- B2O3 (Cc, No. 9): r2SCAN, quasi-harmonic to first order r²SCAN orientation-averaged coefficient of linear thermal expansion at 300 K 29.4 10⁻⁶/K, Grüneisen γ (300 K, r²SCAN) 0.65; vs experimental value: B2O3 (amorphous): linear thermal expansion coefficient 14.4 10⁻⁶/K, Grüneisen parameter 0.35 (293 K)
- Zr2Ir2BiSb (P3m1): r2SCAN+D4, quasi-harmonic to first order r²SCAN orientation-averaged coefficient of linear thermal expansion at 300 K 6.7 10⁻⁶/K, mean linear CTE (300–1000 K, r2SCAN) 6.9 10⁻⁶/K, Grüneisen γ (300 K, r²SCAN) 1.70
- Ag2Te (P212121, No. 19): r2SCAN+rVV10, quasi-harmonic to first order r²SCAN orientation-averaged coefficient of linear thermal expansion at 300 K 18.4 10⁻⁶/K, Grüneisen γ (300 K, r²SCAN) 1.89
- ferruccite (NaBF4): r2SCAN, quasi-harmonic to first order r²SCAN orientation-averaged coefficient of linear thermal expansion at 300 K 48.8 10⁻⁶/K, Grüneisen γ (300 K, r²SCAN) 1.54; vs experimental value: linear thermal expansion coefficient 84.3 10⁻⁶/K (293 to 513 K, synchrotron powder XRD)
- HgPtCl6 (R-3, No. 148): r2SCAN+rVV10, quasi-harmonic to first order r²SCAN orientation-averaged coefficient of linear thermal expansion at 300 K 16.7 10⁻⁶/K, mean linear CTE (300–1000 K, r2SCAN) 17.4 10⁻⁶/K, Grüneisen γ (300 K, r²SCAN) 1.14
- BeCN2 (Cm): r2SCAN+rVV10, quasi-harmonic to first order r²SCAN orientation-averaged coefficient of linear thermal expansion at 300 K 6.6 10⁻⁶/K, mean linear CTE (300–1000 K, r2SCAN) 8.9 10⁻⁶/K, Grüneisen γ (300 K, r²SCAN) 0.84
- trigonal Li2ZrF6: r2SCAN+rVV10, quasi-harmonic to first order r²SCAN orientation-averaged coefficient of linear thermal expansion at 300 K 20.3 10⁻⁶/K, Grüneisen γ (300 K, r²SCAN) 1.25
- BaCuCrS3 (Cmcm): r2SCAN, quasi-harmonic to first order r²SCAN orientation-averaged coefficient of linear thermal expansion at 300 K 15.0 10⁻⁶/K, mean linear CTE (300–1000 K, r2SCAN) 15.9 10⁻⁶/K, Grüneisen γ (300 K, r²SCAN) 1.57, r2SCAN thermal pressure coefficient at 300 K 2.99 MPa/K
- ZrPtSn (F-43m): r2SCAN, quasi-harmonic to first order r²SCAN orientation-averaged coefficient of linear thermal expansion at 300 K 7.0 10⁻⁶/K, mean linear CTE (300–1000 K, r2SCAN) 7.3 10⁻⁶/K, Grüneisen γ (300 K, r²SCAN) 1.67, r2SCAN thermal pressure coefficient at 300 K 3.05 MPa/K
- ScBC (P63/mmc, No. 194): r2SCAN, quasi-harmonic to first order r²SCAN orientation-averaged coefficient of linear thermal expansion at 300 K 5.9 10⁻⁶/K, mean linear CTE (300–1000 K, r2SCAN) 8.1 10⁻⁶/K, Grüneisen γ (300 K, r²SCAN) 1.38, r2SCAN lattice thermal expansion coefficient (1/a)(da/dT) at 300 K 4.5 10⁻⁶/K, α_b (300 K, r2SCAN) 4.5 10⁻⁶/K, coefficient of linear thermal expansion parallel to c at 300 K from DFT with the r2SCAN functional 8.7 10⁻⁶/K
- K3Zn2F7 (I4/mmm): r2SCAN+rVV10, quasi-harmonic to first order r²SCAN orientation-averaged coefficient of linear thermal expansion at 300 K 18.3 10⁻⁶/K, Grüneisen γ (300 K, r²SCAN) 1.34, r2SCAN thermal pressure coefficient at 300 K 3.50 MPa/K
- ZrTiB4 (P6/mmm): r2SCAN, quasi-harmonic to first order r²SCAN orientation-averaged coefficient of linear thermal expansion at 300 K 5.1 10⁻⁶/K, mean linear CTE (300–1000 K, r2SCAN) 7.0 10⁻⁶/K, Grüneisen γ (300 K, r²SCAN) 1.35, r2SCAN thermal pressure coefficient at 300 K 3.67 MPa/K
- Lu2H2TeSe (P3m1): r2SCAN, quasi-harmonic to first order r²SCAN orientation-averaged coefficient of linear thermal expansion at 300 K 11.9 10⁻⁶/K, mean linear CTE (300–1000 K, r2SCAN) 13.7 10⁻⁶/K, Grüneisen γ (300 K, r²SCAN) 1.66, r2SCAN thermal pressure coefficient at 300 K 2.90 MPa/K
- RaBaPo2 (R-3m): r2SCAN, quasi-harmonic to first order r²SCAN orientation-averaged coefficient of linear thermal expansion at 300 K 15.2 10⁻⁶/K, mean linear CTE (300–1000 K, r2SCAN) 15.4 10⁻⁶/K, Grüneisen γ (300 K, r²SCAN) 1.43, r2SCAN thermal pressure coefficient at 300 K 1.21 MPa/K
- Ba3Lu4O9 (R3): r2SCAN, quasi-harmonic to first order r²SCAN orientation-averaged coefficient of linear thermal expansion at 300 K 9.6 10⁻⁶/K, mean linear CTE (300–1000 K, r2SCAN) 10.5 10⁻⁶/K, Grüneisen γ (300 K, r²SCAN) 1.55, r2SCAN thermal pressure coefficient at 300 K 3.39 MPa/K
- α-PbF2 (Pnma): r2SCAN, quasi-harmonic to first order r²SCAN orientation-averaged coefficient of linear thermal expansion at 300 K 19.1 10⁻⁶/K, Grüneisen γ (300 K, r²SCAN) 1.17, r2SCAN thermal pressure coefficient at 300 K 2.84 MPa/K; vs experimental value: PbF2 (cubic, Fm-3m): linear thermal expansion coefficient 29 10⁻⁶/K (single crystal); PbF2 (fluorite, Fm-3m): Grüneisen parameter 0.8 (low-temperature limit)